DFT results

[GGA-PBEsol] Ni7Si4 (nickel silicide) [P-6m2], Pt on the Ni site (Pt_{Ni}) (next to 3 Si), 1 in 21: lattice constant a = 3.852 Å, lattice constant c = 9.733 Å, mean distance from the doped site to its 3 nearest neighbours = 2.316 Å, change in volume per atom = 1.946 %
[DFT-LDA] ZnCd3Te4 (zinc cadmium telluride) [P-43m]: lattice constant a = 6.304 Å
[GGA-PBEsol] SnSSe, sheet: lattice constant a = 3.720 Å, mean distance to the nearest neighbour = 2.623 Å, height between the outermost atoms = 3.061 Å, mean distance from Sn to its 6 nearest neighbours = 2.638 Å
[GGA-PBE] NbWSi4 [C2/m]: lattice constant a = 8.667 Å, lattice constant b = 3.257 Å, lattice constant c = 6.515 Å, β of the conventional cell = 112.0 °
[GGA-PBE] TiSi (titanium silicide) [Cmmm], Ge on the Si site (Ge_{Si}), 25% Ge: lattice constant a = 3.656 Å, lattice constant b = 4.319 Å, lattice constant c = 3.805 Å, mean distance from the doped site to its 12 nearest neighbours = 2.782 Å, change in volume per atom = 2.881 %
[GGA-PBEsol] In7Te10 (indium telluride) [R32]: lattice constant a = 14.86 Å, lattice constant c = 18.88 Å [lab value: a = 14.873, c = 18.91 Å (diffraction)]
[r²SCAN] HfNb5N6 [P-6m2]: lattice constant a = 2.991 Å, lattice constant c = 16.70 Å
[GGA-PBEsol] Cr3Si [Pm-3n], Al substituting for Si, 1 in 8: lattice constant a = 4.475 Å, mean distance from the doped site to its 12 nearest neighbours = 2.527 Å, change in volume per atom = 0.642 %
[PBE+D3(BJ)] InGaSe2 (indium gallium selenide) [R3m], Te on the Se site (Te_{Se}) (next to 3 In), 1 in 14: lattice constant a = 3.907 Å, lattice constant c = 24.65 Å, mean distance from the doped site to its 3 nearest neighbours = 2.795 Å, change in volume per atom = 1.716 %
[r²SCAN] In5P3Bi2 [I-4m2]: lattice constant a = 4.400 Å, lattice constant c = 31.37 Å
[GGA-PBEsol] CoNi3Al4 intermetallic [P4/mmm], under +1.5% of biaxial strain in the (001) plane: lattice constant a = 4.099 Å, lattice constant c = 5.595 Å
[GGA-PBEsol] 2H delafossite CuInO2: lattice constant a = 3.299 Å, lattice constant c = 11.51 Å
[GGA-PBEsol] CdHgSe2 (cadmium mercury selenide) [P3m1], In on the Hg site (In_{Hg}), 11.1% In: lattice constant a = 4.346 Å, lattice constant c = 7.059 Å, mean distance from the doped site to its 4 nearest neighbours = 2.635 Å, change in volume per atom = 0.730 %
[GGA-PBEsol] Ga5AlP6 (gallium aluminum phosphide) [Cm], Si on the Ga site (Si_{Ga}) (site 3 of 3), 6.67% Si: lattice constant a = 6.643 Å, lattice constant b = 11.56 Å, lattice constant c = 6.627 Å, mean distance from the doped site to its 4 nearest neighbours = 2.281 Å, change in volume per atom = -0.743 %
[GGA-PBE] O2Si [P6_322], N on the O site (N_{O}) (site 2 of 2), 1 in 24: lattice constant a = 5.102 Å, lattice constant c = 8.682 Å, mean distance from the doped site to its 2 nearest neighbours = 1.687 Å, change in volume per atom = 0.668 %
[GGA-PBE] B19 MoIr [Pmma]: lattice constant a = 4.455 Å, lattice constant b = 2.774 Å, lattice constant c = 4.847 Å, density = 15.98 g/cm³, mean distance to the nearest neighbour = 2.728 Å, shortest distance between two atoms = 2.728 Å [lab value: a = 4.429, b = 2.752, c = 4.804 Å (polycrystal, X-ray powder diffraction, on the paper's own axes)]
[PBE+D3(BJ)] β-InSe: lattice constant a = 4.033 Å, lattice constant c = 16.77 Å [lab value: a = 4, c = 16.62 Å (β, exfoliated flakes, X-ray diffraction)]
[GGA-PBEsol] ZrTa4C5 [R-3m], B substituting for C (site 3 of 3), 20% B: lattice constant a = 3.186 Å, lattice constant c = 39.12 Å, mean distance from the doped site to its 6 nearest neighbours = 2.269 Å, change in volume per atom = 1.671 %
[GGA-PBEsol] InSbNi2O6 [R3], Ti substituting for In, 1 in 4: lattice constant a = 5.182 Å, lattice constant c = 13.98 Å, mean distance from the doped site to its 6 nearest neighbours = 2.036 Å, change in volume per atom = -0.808 %
[r²SCAN] ZrTa5C6 (zirconium tantalum carbide) [P-3m1]: lattice constant a = 3.185 Å, lattice constant c = 15.60 Å
[GGA-PBEsol] TiCu2 intermetallic, thin (001)-oriented layer, about 9 Å thick (on the ordered crystal's own axes): lattice constant a = 4.511 Å, lattice constant b = 7.869 Å, mean distance to the nearest neighbour = 2.539 Å, height between the outermost atoms = 6.606 Å
[GGA-PBE] orthorhombic NiSi [Pnma], Fe on the Ni site (Fe_{Ni}), 25% Fe: lattice constant a = 5.313 Å, lattice constant b = 3.098 Å, lattice constant c = 5.872 Å, mean distance from the doped site to its 10 nearest neighbours = 2.490 Å, change in volume per atom = -1.134 %
[GGA-PBE] MgZn2S3 (magnesium zinc sulfide) [R3m]: lattice constant a = 3.908 Å, lattice constant c = 57.53 Å
[GGA-PBEsol] Ag4AsSbSr [R3m], Ge on the As site (Ge_{As}), 1 in 4: lattice constant a = 4.596 Å, lattice constant c = 24.52 Å, mean distance from the doped site to its 4 nearest neighbours = 2.675 Å, change in volume per atom = 0.233 %